DFT results

GdNi (Cmcm)
functional: AM05
average volume per atom: 19.5 Å³/atom
experimental value: volume = 20.66 Å³/atom (diffraction)

H2Mg7O16Si4 (C2)
functional: HSE06+D3
average volume per atom: 9.1 Å³/atom
experimental value: H2Mg7O16Si4 (Pmma): volume = 9.28 Å³/atom (diffraction)

epsilon-FeSi
functional: PBE+D3
average volume per atom: 10.7 Å³/atom

rocksalt FLi
functional: revPBE
average volume per atom: 8.9 Å³/atom
experimental value: volume = 8.17 Å³/atom (diffraction)

CdMoO6Te (P-42_1m)
functional: optB86b-vdW
average volume per atom: 14.1 Å³/atom
experimental value: volume = 14.05 Å³/atom (diffraction)

full-Heusler AlMn2V
functional: optB88-vdW
average volume per atom: 12.2 Å³/atom

half-Heusler CoSbZr
functional: revPBE
average volume per atom: 19.2 Å³/atom

alpha-SnSe (Pnma)
functional: HSE06
average volume per atom: 27.8 Å³/atom
experimental value: SnSe (Fm-3m): volume = 27.27 Å³/atom (diffraction)

CuNb2Se12Tl3 (P2_1/c)
functional: vdW-DF3-opt2
average volume per atom: 26.2 Å³/atom
experimental value: volume = 26.09 Å³/atom (175 K, diffraction)

B20 AlPt (P2_13)
functional: rVV10
average volume per atom: 15.2 Å³/atom

F3In (R-3c)
functional: vdW-DF2
average volume per atom: 15.5 Å³/atom
experimental value: volume = 15.19 Å³/atom (diffraction)

K2O5Si2 (Cc)
functional: r2SCAN
average volume per atom: 15.3 Å³/atom
experimental value: volume = 15.15 Å³/atom (150 K, diffraction)

Ni3S2 (R32)
functional: HSE06
average volume per atom: 13.1 Å³/atom
experimental value: volume = 13.60 Å³/atom (diffraction)

rhombohedral AlLaO3 (R-3c)
functional: LDA
average volume per atom: 10.5 Å³/atom
experimental value: volume = 10.85 Å³/atom (diffraction)

Ba2SmInSe5 (Cmc21)
functional: LAK
average volume per atom: 32.1 Å³/atom
experimental value: volume = 29.67 Å³/atom (153 K, diffraction)

CoSc2 (I4/mcm)
functional: rVV10
average volume per atom: 18.6 Å³/atom
experimental value: volume = 19.04 Å³/atom (diffraction)